Computed values

Task: estimate the DFT (PBEsol) result for BaCa2Pb3S6 [C2/m, #12].
Answer: ΔEf -1.35 eV atom⁻¹

Task: estimate the r2SCAN+SOC result for LaRu2Sn2Y [P4mm, #99].
Answer: ΔEf -0.61 eV atom⁻¹

Task: estimate the RPA@r2SCAN result for H6Na2Sn [Fm-3m, #225].
Answer: ΔEf 0.12 eV atom⁻¹

Q: What does PET-OMAD-S (machine-learned potential) give for BaYAgSTeSe [Cmc21]?
A: The ΔEf is -1.51 eV atom⁻¹.

Q: What does rVV10 give for GeSbScSe4 [R3m, #160]?
A: The ΔEf is -0.75 eV atom⁻¹.

Task: estimate the DFT-LDA result for AgAlAsAuS4 [P1, #1] (remark: doubtful: it includes the strain energy of another functional's geometry).
Answer: ΔEf -0.38 eV atom⁻¹

Task: estimate the SCAN+rVV10 result for AuLiMgZr [F-43m, #216].
Answer: ΔEf -0.61 eV atom⁻¹

Task: estimate the MS0 result for IrMgScSi [F-43m, #216].
Answer: ΔEf -0.48 eV atom⁻¹

Q: What does r2SCAN+D3(BJ)-ATM give for Zn2HfO4 [C2/m]?
A: The ΔEf is -2.51 eV atom⁻¹.

Task: estimate the SOGGA result for Fe3S4Ti2 [Cm, #8].
Answer: ΔEf -0.82 eV atom⁻¹

Task: estimate the DFT-LDA result for IrRhZn4Si2 [P-6m2].
Answer: ΔEf -0.41 eV atom⁻¹

Task: estimate the r2SCAN meta-GGA result for AgAuCu [I4mm, #107].
Answer: ΔEf -0.01 eV atom⁻¹

Task: estimate the rev-vdW-DF2 result for Au2CaP [Cm, #8].
Answer: ΔEf -0.59 eV atom⁻¹

Q: What does r2SCAN meta-GGA give for Fe4Nb5Pd2Ti [I4/mmm, #139]?
A: The ΔEf is -0.04 eV atom⁻¹.

Task: estimate the MACE-MPA-0 (machine-learned potential) result for HfNi [P4/nmm].
Answer: ΔEf -0.36 eV atom⁻¹
Experimentally, HfNi (Cmcm) has a formation enthalpy of -96.7 kJ/mol (by direct synthesis calorimetry).

Q: What does BEEF-vdW give for tungsten dioxide [I4/mmm, #139]?
A: The ΔEf is -1.34 eV atom⁻¹.
When WO2 (P21/c) is measured, the formation enthalpy is -589.5 kJ/mol (298.15 K).